Simulation summary

r2SCAN run on Ca2Pt3CuAs4 in P-4m2, neutral As vacancy (VAs) (site 3 of 3), supercell size: 30 atoms, reference: pure elements finished: E_f = 2.4 eV
r2SCAN run on In6Ga2NAs7 in P1 finished: ΔEf = -0.2 eV per atom
r2SCAN run on ordered InTe0.4Se0.2S0.4 in R-3m finished: a = 4.164 angstrom, unit cell dimension c = 52.66 angstrom, crystal density = 6.126 g/cm³, average distance from each atom to its closest neighbor = 2.905 angstrom, closest atom–atom distance = 2.761 angstrom
LDA run on In5GaP4As2 in P-4m2, S at the P position (SP) (next to 4 In), site fraction 1/8 finished: substitution energy = -0.1 eV
vdW-DF3-opt2 run on Nb4W3C3N4 in P3m1, As at the N position (AsN) (site 4 of 4), x_As = 8.33% finished: density of electronic states g(E) within roughly 0.4 eV on either side of the Fermi level = 0.211 states/eV per atom
r2SCAN run on TiHg2Cd in P4/mmm finished: a = 4.402 angstrom, unit cell dimension c = 4.153 angstrom
optPBE-vdW run on Hf5Sb3 in Fmmm, neutral Hf interstitial, 32-atom cell finished: density of electronic states g(E) within roughly 0.4 eV on either side of the Fermi level = 0.584 states/eV per atom
WC run on MgCdZnSe2S in C2 finished: electron band mass = 0.13 m_0
M05-2X run on Mn3WO6 in R-3 (remark: not the ground state) finished: calculated largest spacing between adjacent energy levels near the Fermi level = 6.013 eV, calculated highest occupied to lowest unoccupied eigenvalue gap = 6.013 eV, largest single-site spin moment (m_max) = 4.573 μ_B; vs lab value: Mn3WO6 (Ni3TeO6-type, R3): ordered moment 4.4 μB (for Mn, 5 K, neutron powder diffraction)
r2SCAN+rVV10 run on BaCa2ZnSe4 in Cmcm, neutral Se vacancy (VSe) (next to 4 Ca), supercell of 32 atoms (remark: doubtful: the moment doesn't fit the electron count, so bands are partly filled on this k-mesh) finished: net magnetic moment of the simulation cell (spin only) = 0.889 μ_B, largest single-site spin moment (m_max) = 0.032 μ_B
vdW-DF3-opt1 run on Au6CuAgSn6 in R3 (remark: doubtful: it includes the strain energy of another functional's geometry) finished: mixing energy relative to Au3AgSn3 and Au3CuSn3 in the R-3 structure = -0.349 meV/atom
LDA run on Y2NiZn in Fm-3m finished: incompressibility = 87 GPa
r2SCAN run on CrNiN2 in I-42d (remark: doubtful) finished: density of electronic states g(E) within roughly 0.2 eV on either side of the Fermi level = 0.276 states/eV per atom, largest single-site spin moment (m_max) = 1.620 μ_B
HSE06 run on SrPt3P in C2/m, neutral Ar interstitial (Ar_i), supercell of 30 atoms finished: density of electronic states g(E) within roughly 0.4 eV on either side of the Fermi level = 0.258 states/eV per atom
HSE06 run on rhombohedral BN, neutral H interstitial (H_i), supercell of 50 atoms finished: calculated largest spacing between adjacent energy levels near the Fermi level = 4.053 eV, calculated highest occupied to lowest unoccupied eigenvalue gap = 0.587 eV, net magnetic moment of the simulation cell (spin only) = 1 μ_B, largest single-site spin moment (m_max) = 0.081 μ_B; vs lab value: undoped BN (3-layer polytype, R3m): optical gap 5.95 eV (8 K, micro-photoluminescence)
PET-OMat-S (machine-learned potential) run on Sc2RuIn in P4/mmm, (110)-oriented surface, 6.9 Å thick layer finished: γ_surf = 1.4 J m-2